[DFT-r2SCAN] CoFe3Mn3 (space group Cm), +1% biaxial strain in (100), no Poisson relaxation (remark: doubtful): density of states within about 0.2 eV of the Fermi level = 1.511 states/eV per atom, energy relative to the unstrained cell = 4.354 meV/atom, mean in-plane stress, positive in tension = 6.734 GPa
[PET-OMat-S (machine-learned potential)] Fe3PtNi2 (space group C2/m), +3% biaxial strain in the (001) plane: energy relative to the unstrained cell = 17.23 meV/atom, mean in-plane stress, positive in tension = 7.271 GPa
[DFT (LDA)] Fe2P-type BaI2: calculated smallest direct gap = 2.770 eV
[DFT-PBEsol] Cd2STe (space group P3m1): volume = 29.4 Å³ per atom
[DFT-PBEsol] Al2As3GaInP (space group Pm), (001) biaxial strain, ε = +1%: longest distance from P to its first shell of neighbours = 2.551 Å, strain normal to the (001) plane = -0.582 %
[DFT (LDA)] SiTa2 (space group I4/mcm), (100) biaxial strain, ε = +1% (remark: without LO-TO splitting): highest zone-center phonon frequency = 426 cm⁻¹
[DFT-r2SCAN] Pb2ScTaO6 (space group P4/mmm) (remark: doubtful): mean electron effective mass = 0.47 electron masses
[r2SCAN+D3(BJ)] In2SeS (space group P-1): mean electron effective mass = 0.27 electron masses
[EAM (force field)] FeNi4 (space group C2/m), -0.8% [100] uniaxial strain: volume = 10.6 Å³ per atom
[DFT-PBE] cubic perovskite CaHfO3 (space group Pm-3m) (remark: doubtful): mean distance to the nearest neighbour = 2.220 Å, lattice constant a = 4.101 Å, mean distance from the Hf site to its 6 nearest neighbours = 2.051 Å
[revPBE] HfSe2, two-dimensional structure, biaxial strain ε_∥ = -1%: calculated smallest direct gap = 1.130 eV
[PET-OMAD-S (machine-learned potential)] InGaSb2 (space group P3m1), -2% uniaxial strain along [11-20]: volume = 31.2 Å³ per atom
[DFT (LDA)] GeLiMg2 (space group Fm-3m), at the lattice parameters of LiAg2Ge: density of states within about 0.2 eV of the Fermi level = 0.429 states/eV per atom, mean Fermi velocity = 7.692 10⁵ m/s
[PET-MAD-S 1.6 (machine-learned potential)] orthorhombic La2O7Ti2 (space group Cmc21), (001) biaxial strain, ε = +3%: volume = 13.1 Å³ per atom [experimental value: unstrained La2O7Ti2 (P21): volume 12.65 Å³/atom (diffraction)]
[HSE06@PBE] Pb4NF4Cl (space group Cm), on the lattice of Sn4NF4Cl: calculated smallest direct gap = 2.638 eV
[WC] CoFe (space group Cmmm), +4.5% [100] uniaxial strain: net magnetic moment = 2.16 μB per atom [experimental value: unstrained CoFe (ordered CsCl type, Pm-3m): saturation moment per atom 2.5 μB (298 K, atomically ordered, approximate value)]